Calculated properties

With r2SCAN meta-GGA, we obtain for Sr4MnBi3O (P4/nmm) a magnetic moment per atom of 0.00 μ_B/atom. Calculations on tetragonal H2 Lu1 Mn4 Si2 (P4$_2$/mnm, #136) with r2SCAN meta-GGA yield a ρ of 7.18 g/cm³, a formation energy with respect to competing phases of 110 meV/atom, an E$_{coh}$ of 3.84 eV atom⁻¹ and a D(E$_F$) of 0.58 per eV per atom. With HSE06 hybrid DFT, we obtain for monoclinic Na2 O3 Zr1 (C2/m, #12) a computed lowest direct bandgap of 6.13 eV. Calculations on TmPd4In3 (P4/mmm) with DFT (PBE) yield a compression modulus of 112 GPa. Calculations on LiCr2O4 (Pmc21) with r2SCAN meta-GGA yield a maximum local magnetic moment of 2.14 μ_B, a μ$_{0M}$ of 0.88 T, a magnitude of the spin polarisation P at the Fermi energy of 100 % and a min(E$_{non}$-FM) − E$_{FM}$ of 7 meV per magnetic atom. Calculations on ZrO2 (P42/nmc) with r2SCAN meta-GGA yield a compression modulus of 188 GPa. Experiment gives ZrO2 (ZrO2 type, 7-coordinated, P21/c) a bulk modulus of 210 GPa. With r²SCAN+rVV10, we obtain for orthorhombic Ba(OH)$_2$·H$_2$O (Pmc2$_1$, #26) an average volume per atom of 10.4 A^3/atom. With r²SCAN+rVV10, we obtain for Na2TcI6 (R-3) an average volume per atom of 35.8 A^3/atom. Calculations on cubic Ag1 Br6 Cs2 Gd1 (Fm$\bar{3}$m, #225) with r2SCAN meta-GGA (remark: the magnetic order is undecided) yield a magnetic moment per atom of 0.70 μ_B/atom. Calculations on orthorhombic Cr2 Cs1 F6 (F222, #22) with r²SCAN+U yield an average volume per atom of 18.4 A^3/atom. With r2SCAN meta-GGA, we obtain for KSi2N3 (Cmc21) a ρ of 3.40 g/cm³ and an E$_{coh}$ of 5.21 eV atom⁻¹. Calculations on cubic Ag1 Rh1 Sm2 (Fm$\bar{3}$m, #225) with DFT (PBE) yield a ρ of 9.11 g/cm³, a formation energy with respect to competing phases of 31 meV/atom and a D(E$_F$) of 0.72 per eV per atom. Calculations on Mn3B2O6 (C2/m) with the learned potential PET-OMATPES, at its own relaxed structure and not DFT's yield a MLIP-relaxed volume of 10.65 A^3/atom, a MLIP formation energy (MLIP-relaxed structures) of -2.250 eV atom⁻¹ and a MLIP energy above competing phases (MLIP-relaxed structures) of 25 meV/atom. Experiment gives Mn3B2O6 (Pnnm) a volume of 10.44 Å³/atom (diffraction). Calculations on Mn2PdH2 (I4/mmm) with r2SCAN meta-GGA yield a computed energy band gap of 0.00 eV. Calculations on monoclinic Ag3 O4 P1 (Cm, #8) with mBJ yield a computed E$_g$^dir − E$_g$ (mBJ) of 0.31 eV. Calculations on Fe3Cr2Si3O12 (Ia-3d) with r²SCAN+U yield a ρ of 4.55 g/cm³ and a formation energy with respect to competing phases of 34 meV/atom. With DFT (PBEsol), we obtain for hexagonal Hg2 Ho1 (P6/mmm, #191) a ρ of 13.88 g/cm³ and a D(E$_F$) of 0.54 per eV per atom. With r²SCAN+rVV10, we obtain for trigonal O8 Re2 V1 (P$\bar{3}$m1, #164) a ΔH$_f$ of -1.94 eV atom⁻¹. Calculations on cubic F2 Hg3 S2 (I2$_1$3, #199) with DD-r²SCANH with spin-orbit coupling yield an offset of the lowest direct gap above the band gap computed with DD-r²SCANH of 0.16 eV. With r²SCAN+U, we obtain for monoclinic O3 Rb1 V1 (P2$_1$/m, #11) (treated as non-magnetic) an average volume per atom of 18.8 A^3/atom. When O3 Rb1 V1 (Pbcm) is measured, the volume is 17.18 Å³/atom (diffraction). Calculations on monoclinic Fe1 H1 O4 V1 (P2$_1$/c, #14) with r²SCAN+U yield a spin polarisation of the current along its most favourable direction of 0.0 %, a largest altermagnetic splitting between spin-up and spin-down bands of 0.00 eV, an average altermagnetic spin splitting of 0.000 eV and an energy of the lowest non-altermagnetic order relative to the lowest altermagnetic order of -18.5 meV per magnetic atom. Calculations on Sc3VH11 (P4/mmm) (double counting: fixed, kelvin: 600) with PBEsol+DMFT at 600 K with a fixed double counting, paramagnetic yield a computed paramagnetic-phase band gap from dynamical mean-field theory of 0.0 eV, a m*/m$_{DFT}$ from DMFT of 1.8, a Sommerfeld parameter γ per f.u. in dynamical mean-field theory (DMFT) of 27.5 mJ/(mol K²), a largest long-lived local moment of the paramagnet along a single axis from dynamical mean-field theory of 1.3 μ_B and a maximum DMFT instantaneous local moment √⟨m_z²⟩ of 2.23 μ_B. With r2SCAN meta-GGA, we obtain for tetragonal Br1 Cs1 I1 (I4/mmm, #139) a ρ of 3.76 g/cm³, a formation energy with respect to competing phases of 6 meV/atom and an E$_{coh}$ of 2.46 eV atom⁻¹. With r2SCAN meta-GGA, we obtain for CsCl-type CsH (Pm-3m) a ρ of 4.01 g/cm³, a formation energy with respect to competing phases of 15 meV/atom and an E$_{coh}$ of 1.75 eV atom⁻¹. In the lab, CsH (Fm-3m) shows a cohesive energy of 82.7 kcal/mol (298 K). In the lab, CsH (rock salt, Fm-3m) shows a density of 3.42 g/cm³ (direct determination). With DFT (PBE), we obtain for Li3NbSe4 (P-43m) an average volume per atom of 31.3 A^3/atom. With r2SCAN meta-GGA, we obtain for hexagonal Al1 Au1 S2 (P6$_3$/mmc, #194) a computed energy band gap of 1.97 eV. With r²SCAN+rVV10, we obtain for monoclinic Hg3 Se1 Te2 (C2, #5) a magnetic moment per atom of 0.00 μ_B/atom. With HSE06 hybrid DFT, we obtain for IrSBr (C2/m) a computed energy band gap of 1.82 eV. Calculations on tetragonal Co1 O5 Ra3 (I4/mcm, #140) with r²SCAN+U yield a maximum local magnetic moment of 2.95 μ_B, a μ$_{0M}$ of 0.00 T and a min(E$_{non}$-FM) − E$_{FM}$ of -1.3 meV per magnetic atom. Calculations on monoclinic Cr2 Ga1 Na1 O8 (C2/m, #12) with HSE06 hybrid DFT yield a computed lowest direct bandgap of 3.69 eV. Calculations on MgBe2As2 (P-3m1) with r2SCAN meta-GGA yield a ΔH$_f$ of -0.44 eV atom⁻¹. With r²SCAN+rVV10, we obtain for tetragonal As1 Mn4 Rb1 S3 (I4mm, #107) a ΔH$_f$ of -0.94 eV atom⁻¹.